How well do first-principles methods describe Ca4Pb6Si6O21Cl2 (P63/m)?

Density
- calculated, r2SCAN+rVV10: 5.68 g/cm³
- expt.: 5.55 g/cm³ (nasonite)
- expt.: 5.63 g/cm³ (nasonite, X-ray cell)
- expt.: 5.43 g/cm³ (nasonite, printed as specific gravity)

Volume
- calculated, r2SCAN+rVV10: 14.85 Å³/atom
- expt.: 14.97 Å³/atom (diffraction)